Simulation summary

According to r2SCAN meta-GGA, Ta2Sn4Pt2PSe15 [Cm] (close dopant pair) (remark: doubtful: it includes the strain energy of another functional's geometry) has a pairwise interaction energy ΔE_int (positive = repulsive) of -0.149 eV.
According to BEEF-vdW, Sc4Ni6Sn3Ge [Pm] has a formation energy per atom of -0.6 eV/atom.
According to PET-OMat-S (machine-learned potential), ZrPtGe [Pnma] has a volume of 17 Å³/atom. When it is measured, the volume is 16.91 Å³/atom (295 K, diffraction).
According to optPBE-vdW, O substituting for B in RuB2 [Pmmn] (1 in 16) has a substitutional energy of 0.2 eV.
At the r2SCAN meta-GGA level, the (110) surface of RuRh4Al5 [P4/mmm] (8.4 Å film) shows a specific surface energy of 2.2 J/m^2.
At the HSE06 hybrid DFT level, a neutral Ce vacancy in CeCuGe [P63/mmc] (24-atom cell) shows a DOS within ~0.4 eV of EF of 0.427 states/eV per atom, a degree of spin polarisation around EF of 8.55 %, a net spin magnetic moment per cell of 6.146 μB and a largest on-site spin moment of 0.966 μB.
At the r2SCAN+SOC level, a neutral F vacancy in ZnNbF6 [P312] (24-atom cell, from the pure elements) (remark: doubtful: it includes the strain energy of another functional's geometry) shows a ΔEf of 4.6 eV.
According to SOGGA, Cs2K2CdP2 [R-3m] (remark: doubtful: it includes the strain energy of another functional's geometry) has a formation energy per atom of -0.3 eV/atom.